NbRhGe in Pnma
functional: HSE06
calculated band gap: 0.00 eV

C15H17N3O5 in P21
functional: r2SCAN+rVV10
calculated band gap: 4.32 eV

lithium astatide in P6_3mc
functional: HSE06
calculated band gap: 4.11 eV

Hg2CrF2 in P4/mbm
functional: HSE06
calculated band gap: 0.00 eV

GaWMoO6 in Pc
functional: HSE06
calculated band gap: 1.22 eV

AgPdTe2 in Pmma
functional: r2SCAN
calculated band gap: 0.00 eV

Ra2SbI in R-3m
functional: HSE06
calculated band gap: 1.68 eV

NiMnSnSe3 in P2_1/m
functional: HSE06
calculated band gap: 0.16 eV

CaAgF4 in I41/a
functional: HSE06
calculated band gap: 3.03 eV

anti-Ruddlesden-Popper Ca4Sb2O in I4/mmm
functional: GW (G₀W₀@r2SCAN)
calculated band gap: 2.13 eV

K(NH3)OH in C2/m
functional: HSE06
calculated band gap: 5.66 eV

C12H16N2 in P21/c
functional: HSE06
calculated band gap: 6.98 eV

YFe2GeP in I4mm
functional: HSE06
calculated band gap: 0.00 eV

AgCu2GeF8 in P-1
functional: r2SCAN
calculated band gap: 0.00 eV

Yb5Ir3 in P4/ncc
functional: r2SCAN
calculated band gap: 0.00 eV

Ca2ScF7 in P21/c
functional: HSE06
calculated band gap: 9.05 eV

Pr2(CN2)NBr in Cmmm
functional: HSE06
remark: 4f levels left out
calculated band gap: 2.43 eV

La2Ni2In in Cmmm
functional: r2SCAN
calculated band gap: 0.00 eV
measured: La2Ni2In (tetragonal Mo2FeB2 type, P4/mbm): band gap 0 eV (metallic, no gap)

Cs2LiPS4 in P-1
functional: HSE06
calculated band gap: 4.01 eV

Dy2HfS5 in Pnma
functional: r2SCAN
remark: 4f levels left out
calculated band gap: 1.52 eV

NdPmAl2O6 in Imm2
functional: HSE06
remark: 4f levels left out
calculated band gap: 5.29 eV

Mg6Bi2AsN in Fm-3m
functional: HSE06
calculated band gap: 0.75 eV

Mg2FeTa2O8 in C2/c
functional: r2SCAN+U
calculated band gap: 2.64 eV

Eu4AsSe3 in I4/mmm
functional: HSE06
calculated band gap: 0.00 eV